* RuNi4Si10 (Immm): PBE D(E) averaged from about 0.4 eV below to about 0.4 eV above EF 0.222 states/eV per atom
* gallium(III) sulfide (R-3c, No. 167): PBE hole effective mass (harmonic mean over directions) 0.568 mₑ
* thallium tetrachlorozincate (P2_1, No. 4): PET-OMat-S (machine-learned potential) modulus of rigidity (Hill average) 3.61 GPa, Hill-averaged Young's modulus 9.47 GPa, Hill-averaged Poisson ratio 0.311, aggregate compressional wave velocity VP 1.709 km/s, transverse wave speed cT in a polycrystalline solid 0.894 km/s, θD from elastic constants 93.44 K
* Ga3ScO6 (R3, No. 146), on the lattice of Ga3AlO6: PBEsol computed energy gap 4.08 eV
* Mo2S2SeTe, sheet: HSE06 computed energy gap 1.79 eV
* Ge2V2Te5 (P-3m1, No. 164): rVV10 softest optical mode frequency at q = 0 (negative if unstable) -44.01 cm-1
* WMo3C4 (Imm2, No. 44), +1.5% shear strain between [001] and [010]: PET-MAD-S 1.6 (machine-learned potential) E(ε) − E(0) 0.908 meV atom⁻¹, shear stress τ 2.099 GPa
* TiSi3C4 (P3m1, No. 156): PBEsol volume per atom 11.0 Å^3/atom
* Si3As4 (I-43d, No. 220): PBE (remark: without LO-TO splitting) highest phonon wavenumber at q = 0 (without LO–TO splitting) 379 cm-1
* Hf4CN3 (C2/m, No. 12), C2/m order with 46% unlike pairs: SCAN D(E) averaged from about 0.4 eV below to about 0.4 eV above EF 0.237 states/eV per atom
* moissanite-6H (silicon carbide): PBE volume per atom 10.5 Å^3/atom; vs experiment: volume 10.36 Å³/atom (6-layer polytype, diffraction)
* Pd2SeTe (P-6m2, No. 187), -2% biaxial strain in the (0001) plane: LDA D(E) averaged from about 0.2 eV below to about 0.2 eV above EF 0.538 states/eV per atom
* InPtAgGa (F-43m, No. 216): optB88-vdW Fermi velocity averaged over the Fermi surface 9.104 10⁵ m/s
* GaAlN2 (P3m1), +1% biaxial strain in the (0001) plane: HSE06@PBE computed energy gap 3.48 eV
* TaNb2AsO10 (P4mm): PBE (remark: doubtful: it includes the strain energy of another functional's geometry) ΔHf -2.09 eV/atom
* CsCuCl2 (Cmcm, No. 63): PET-MAD-S 1.6 (machine-learned potential) (remark: without LO-TO splitting) highest phonon wavenumber at q = 0 (without LO–TO splitting) 262 cm-1
* ScGaO3 (Pm-3m): MACE-MPA-0 (machine-learned potential) volume per atom 13.9 Å^3/atom
* ZnCd2Hg3S3Te3 (Cm, No. 8), -1% biaxial strain in the (001) plane: Stillinger-Weber (force field) E(ε) − E(0) 1.907 meV atom⁻¹, half-trace of the in-plane stress tensor (compression negative) -1.084 GPa
* gallium antimonide (I-4m2, No. 119): RPBE D(E) averaged from about 0.2 eV below to about 0.2 eV above EF 0.425 states/eV per atom, Fermi velocity averaged over the Fermi surface 11.29 10⁵ m/s
* CuAu-ordered Ga2AsP, -4.5% biaxial strain in the (001) plane: WC hole effective mass (harmonic mean over directions) 0.152 mₑ
* Ge2Si (I-4m2, No. 119), -1% biaxial strain in the (110) plane: GFN1-xTB (tight binding) softest optical mode frequency at q = 0 (negative if unstable) 67.24 cm-1
* 2H-lead iodide (P-3m1, No. 164), -3.6% biaxial strain in the (0001) plane, other dimensions held: PBE+D3(BJ) (remark: without LO-TO splitting) highest phonon wavenumber at q = 0 (without LO–TO splitting) 121 cm-1; vs experiment: PbI2 (layered hexagonal, P-3m1): highest zone-centre phonon 94.1 cm⁻¹ (film, 300 K, Raman)
* In3AlO6 (R3), +2.4% biaxial strain in the (0001) plane: PBE E(ε) − E(0) 14.13 meV atom⁻¹, half-trace of the in-plane stress tensor (compression negative) 7.933 GPa
* Sn4S5Se3 (Cm, No. 8), at 4 GPa: HSE06 computed Eg (direct) 1.204 eV; vs experiment: SnS1.25Se0.75 (alloy, P-3m1) at ambient pressure: optical gap 1.71 eV (300 K, piezoreflectance)